orthorhombic titanium iridium oxide TiIrO4 [No. 47] / r²SCAN / theoretical E_g 0.0 eV
hexagonal rubidium sodium silver selenide Rb2NaAgSe2 [No. 187] / HSE / theoretical smallest direct band-gap energy E_g,dir 1.55 eV
orthorhombic sodium indium bismuth antimonide Na3In2Bi2Sb [No. 63] / r²SCAN+rVV10 / net spin moment 0.0 Bohr magnetons per atom
rhombohedral lutetium hafnium nitride LuHf2N2 [No. 166] / r²SCAN / mass density 12.78 g/cm3 / signed distance to the hull of all other phases (positive above) 16 meV/atom / cohesive energy 6.96 eV/atom / total density of states (TDOS) at E_F 0.39 per eV per atom
CuWO4 [P21] / r²SCAN / V/N 11 A^3/atom; vs experiment: CuWO4 (P-1): volume = 11.02 Å³/atom (diffraction)
rhombohedral lutetium molybdenum nitride LuMoN3 [No. 161] / HSE / theoretical smallest direct band-gap energy E_g,dir 2.37 eV
monoclinic magnesium manganese chromium oxide MgMn2Cr2O8 [No. 12] / r²SCAN / V/N 10 A^3/atom
monoclinic Ag5H2F12 [No. 12] / r²SCAN / formation enthalpy -1.4 eV/atom